DFT results

1. CaAl2ZrO6 in R32: DFT-r2SCAN volume 9.8 Å3/atom
2. InAlPAs in Pmm2: PET-OMat-S (machine-learned potential) volume 24.8 Å3/atom
3. rock-salt FNa: DFT-PBEsol volume 12.3 Å3/atom; vs experimental value: volume 12.44 Å³/atom (303 K, diffraction)
4. AuSbTe$_{2}$ in R3m, (11-20) plane strained biaxially by -1.5%: PET-OMAD-S (machine-learned potential) volume 26.0 Å3/atom
5. demicheleite-(Cl) (BiClS), at a pressure of 1.5 GPa: PBE+D3(BJ) volume 24.0 Å3/atom; vs experimental value: BiClS (Pnma) at ambient pressure: volume 25.33 Å³/atom (diffraction)
6. Fe$_{2}$O$_{8}$PbV$_{3}$ in Ama2: PBE+U volume 15.4 Å3/atom
7. Co$_{2}$IrPtSi$_{4}$ in Pm: DFT-r2SCAN volume 13.1 Å3/atom
8. alpha-LiAlO2 in R-3m, +1% uniaxial strain along [0001]: PET-OMat-S (machine-learned potential) volume 8.3 Å3/atom; vs experimental value: unstrained LiAlO2 (P41212): volume 10.43 Å³/atom (345 K, diffraction)
9. Co$_{2}$NbRu in P4/mmm: SevenNet-0 (machine-learned potential) volume 13.0 Å3/atom
10. C$_{2}$Ge$_{2}$Si$_{3}$Sn in Cmm2: GFN1-xTB (tight binding) volume 16.3 Å3/atom
11. C$_{2}$GeRe$_{4}$SiY$_{2}$ in Amm2, (001) plane strained biaxially by +1.6%: DFT-PBE volume 16.2 Å3/atom
12. NbWCN in P3m1: PET-OMAD-S (machine-learned potential) volume 10.6 Å3/atom
13. ordered W$_{0.5}$Mo$_{0.5}$S$_{2}$ in P-6m2, (0001) plane strained biaxially by +3%: GFN1-xTB (tight binding) (remark: doubtful: it relaxed to a cell whose proportions differ from the given one's by over 8%) volume 18.2 Å3/atom
14. GeTi in R-3m: DFT (LDA) volume 15.3 Å3/atom
15. ordered Sc$_{0.8}$In$_{0.2}$N in R-3m: BLYP volume 12.2 Å3/atom
16. AlGeZr$_{4}$ in P-6m2: DFT-PBEsol volume 19.4 Å3/atom
17. ordered In$_{0.5}$Ga$_{0.5}$Te in P-3m1: PET-OMat-S+D3(BJ) (machine-learned potential) volume 32.5 Å3/atom
18. AlAsPTl in R3m: PBEsol+D3(BJ) volume 24.1 Å3/atom
19. GeO$_{4}$Ti in Pmn2$_{1}$: DFT-PBE volume 10.2 Å3/atom
20. MnVZr in Imma, +1.5% uniaxial deformation along [010]: DFT-PBE volume 15.5 Å3/atom
21. Chevrel-phase CoMo$_{6}$Se$_{8}$: MACE-MPA-0 (machine-learned potential) volume 20.3 Å3/atom
22. AuSeTeTl in P3m1, at a pressure of 2 GPa: MACE-MPA-0 (machine-learned potential) volume 30.9 Å3/atom
23. Li3Ag3Sn2 in Pmm2: DFT-PBE volume 18.4 Å3/atom
24. tetradymite-type Sb$_{2}$SeTe$_{2}$ in R-3m, (0001) plane strained biaxially by +0.8%: PBE+D3(BJ) volume 29.9 Å3/atom; vs experimental value: unstrained Sb2SeTe2 (R-3m): volume 30.32 Å³/atom (302 K, diffraction)